| Formula | Space group | System | Functional | Remark | Result | experimental value |
|---|---|---|---|---|---|---|
| lanthanum yttrium oxide | P-6m2 | - | LDA | doubtful: it includes the strain energy of another functional's geometry | energy of formation -3.55 eV per atom | - |
| ordered Ba0.75Ca0.25Te | Cmmm | - | HSE06 | - | calculated band gap 2.28 eV | - |
| Nb2Pt3 | I4/mmm | on the lattice of Hf2Pt3 | HSE06 | - | calculated band gap 0.00 eV | - |
| RbKLiAs | P21/m | - | r²SCAN | doubtful | static permittivity 11.4 | - |
| ZnZr6Sn | P-6m2 | - | GGA-PBEsol | - | density 7.309 g/cm³; mean distance to the nearest neighbour 3.036 Å; lattice constant a 6.149 Å; lattice constant c 5.075 Å; mean distance from the Zn site to its 12 nearest neighbours 3.077 Å | - |
| TaNbAg | P4/nmm | - | r²SCAN | - | volume 17.7 Å³ per atom | - |
| PbHg3S2Te2 | Amm2 | - | r²SCANh | - | calculated smallest direct gap 1.248 eV | - |
| InAl2BP4 | P3m1 | - | GFN1-xTB (tight binding) | - | volume 20.3 Å³ per atom | - |
| magnesium indium sulfide | P-42m | - | DD-RSH-CAM+SOC | - | calculated band gap 3.35 eV | - |
| CoRh | Amm2 | - | r²SCAN | doubtful; without LO-TO splitting | top optical phonon 245 cm⁻¹ | - |
| Y2Co2CSi2 | C2/m | at 1.5 GPa | GGA-PBEsol | without LO-TO splitting | top optical phonon 887 cm⁻¹ | - |
| Zr3PbO8 | P-43m | - | HSE06 | - | calculated smallest direct gap 3.914 eV | - |
| Cd2Sn2As2BiSb | C2 | at 2 GPa | SevenNet-l3i5+D3(BJ) (machine-learned potential) | doubtful: it relaxed to a cell whose proportions differ from the given one's by over 8% | volume 29.8 Å³ per atom | - |
| MgZn3S2Se2 | R3m | - | LDA | - | density of states within about 0.2 eV of the Fermi level 0.144 states/eV per atom | - |
| Y2PdAl6 | P-3m1 | - | rSCAN | doubtful: it includes the strain energy of another functional's geometry | energy of formation -0.61 eV per atom | - |
| NaLiZrSe3 | C2/m | -0.8% biaxial strain in the (001) plane | PET-MAD-S 1.6 (machine-learned potential) | - | lowest optical phonon at the zone centre (negative if imaginary) 57.75 cm⁻¹ | - |
| TiO2(B) | C2/m | +1% uniaxial strain along [010] | SCAN0 | - | calculated band gap 5.40 eV | TiO2 (TiO2 (B), C2/m): band gap = 3.0 eV (n-type) |
| Al2B2P3Sb | R3m | - | GGA-PBEsol | - | mean electron mass 0.36 electron masses | - |
| MnIn12 | Im-3 | - | HSE06 | - | density of states within about 0.4 eV of the Fermi level 0.418 states/eV per atom; spin polarisation near the Fermi level -7.41 %; largest spin moment on one atom 4.572 μB | - |
| Sn4PbSeTe4 | Cm | - | r²SCAN+rVV10 | doubtful: it includes the strain energy of another functional's geometry | energy of mixing from Pb5SeTe4 and Sn5SeTe4 in the C2/m structure 1.999 meV/atom | - |
| ordered Mg0.4Cd0.6Te | I-4m2 | - | GGA-PBEsol | without LO-TO splitting | top optical phonon 275 cm⁻¹ | - |
| Ta2CuAl3 | R-3m | - | r²SCAN | - | energy of formation -0.43 eV per atom | - |
| Ti2TaNbC4 | P4mm | - | GGA-PBEsol | - | volume 10.5 Å³ per atom | - |
| Ag2InAlO4 | P-3m1 | on the lattice of Ag2InGaO4 | LAK | - | calculated smallest direct gap 2.189 eV | - |
| SrAg2Se2 | P-3m1 | - | BLYP | - | mean electron mass 0.10 electron masses | - |
| CuAgCdSnS2Se2 | P1 | - | AM05 | - | energy of mixing from Ag2CdSnS2Se2 and Cu2CdSnS2Se2 in the C2 structure -1.757 meV/atom | - |
| TiRu2Ge | Fm-3m | - | rev-vdW-DF2 | - | density of states within about 0.2 eV of the Fermi level 0.056 states/eV per atom | - |
| Cu2VS4 | P-42m | +2.4% biaxial strain in the (001) plane | r²SCAN+D3(BJ) | - | volume 20.7 Å³ per atom | - |
| TiPtSi | P63mc | - | HSEsol | - | volume 14.9 Å³ per atom | - |
| ordered Ba0.8Sr0.2Te | R-3m | - | GGA-PBEsol | - | hole mass (harmonic mean over directions) 0.362 m_e; shear modulus (Hill average) 18.42 GPa; Young's modulus (Hill average) 46.54 GPa; elastic constant C11 55.84 GPa; elastic constant C12 17.24 GPa | - |
| Mg2TiSn | P4/mmm | - | vdW-DF3-opt2 | - | energy of formation -0.16 eV per atom | - |
| MoP | P-6m2 | +0.8% uniaxial strain along [1-100] | OFR2 | - | volume 14.4 Å³ per atom | unstrained MoP (P-6m2): volume = 14.35 Å³/atom (diffraction) |